DFT results

* TiMoC [P3m1]: PBE volume 13 Å³/atom
* GeSiO$_{4}$ [I4$_{1}$md]: rigid-ion Morse (force field) volume 9 Å³/atom
* Co2GeSi [P21]: SevenNet-l3i5 (machine-learned potential) volume 12 Å³/atom
* In$_{4}$Al$_{3}$GaN$_{8}$ [Pm]: SevenNet-0 (machine-learned potential) volume 13 Å³/atom
* ScAl3Ga4S12 [R3]: PBE volume 19 Å³/atom
* TaRuNiAl [P4mm]: PBE volume 14 Å³/atom
* Hf$_{2}$Sn$_{2}$Se$_{3}$S$_{5}$ [Cm]: PBE+D3(BJ) volume 24 Å³/atom
* BaBiO$_{2}$Cl [Cmcm]: PBEsol volume 21 Å³/atom
* BiAsSb2Se3Te3 [Pm]: PBE+D3(BJ) volume 28 Å³/atom
* Ag$_{8}$SO$_{3}$ [F$\bar{4}$3m]: SevenNet-l3i5 (machine-learned potential) volume 21 Å³/atom
* Sr$_{2}$TiPbO$_{6}$ [P4mm]: PBE volume 15 Å³/atom
* NaAg$_{4}$Br$_{5}$ [C2/m]: PBE volume 25 Å³/atom
* NaLiTaNbO$_{6}$ [R3]: revPBE volume 12 Å³/atom
* Ta$_{2}$W$_{3}$ [Fmmm]: PET-OMat-S (machine-learned potential) volume 17 Å³/atom
* Al$_{4}$As$_{3}$P [P$\bar{4}$3m]: PET-OMat-S (machine-learned potential) volume 23 Å³/atom
* TiRu$_{2}$Al [P4/mmm]: PET-OMAD-S (machine-learned potential) volume 14 Å³/atom
* HfZr$_{3}$O$_{8}$ [I$\bar{4}$2m]: PBEsol volume 11 Å³/atom
* alpha-quartz beryllium fluoride [P3$_{1}$21]: r2SCAN volume 11 Å³/atom; vs measured: volume = 11.21 Å³/atom (100 K, diffraction)
* mercury telluride [F$\bar{4}$3m]: Stillinger-Weber (force field) volume 34 Å³/atom; vs measured: volume = 33.85 Å³/atom (diffraction)
* Cs$_{3}$K$_{2}$Cl$_{5}$ [P4/mmm]: PBE volume 33 Å³/atom
* NbV$_{2}$SnO$_{8}$ [Immm]: r2SCAN volume 11 Å³/atom
* dhcp cobalt: PBEsol volume 10 Å³/atom; vs measured: Co (Fm-3m): volume = 11.17 Å³/atom (diffraction)
* FeRh$_{2}$Ni [P$\bar{6}$m2]: PET-OMat-S (machine-learned potential) volume 13 Å³/atom
* scandium niobate [I$\bar{4}$m2]: PBEsol volume 13 Å³/atom
* HZO [Pban]: PBE volume 11 Å³/atom
* MgNiF$_{4}$ [Cmmm]: MACE-MPA-0 (machine-learned potential) volume 11 Å³/atom
* In2GaNAs2 [I-4m2]: PET-MAD-S 1.6 (machine-learned potential) volume 22 Å³/atom
* CaTaO$_{3}$ [R$\bar{3}$m]: SevenNet-l3i5 (machine-learned potential) volume 13 Å³/atom
* In$_{3}$P$_{2}$As [P3m1]: MACE-MPA-0+D3(BJ) (machine-learned potential) volume 27 Å³/atom
* PtPd [I4$_{1}$/amd]: PET-OMAD-S (machine-learned potential) volume 15 Å³/atom
* indium antimonide-I: PBE volume 37 Å³/atom; vs measured: volume = 33.98 Å³/atom (diffraction)
* L12 Au3Ag [Pm-3m]: PBEsol volume 17 Å³/atom